KCdGeAs2 (P-1): calculated and measured properties

Volume
- calculated, r²SCAN+rVV10: 25.93 Å³/atom
- calculated, r²SCAN: 26.74 Å³/atom
- expt.: 26.13 Å³/atom (173 K, diffraction)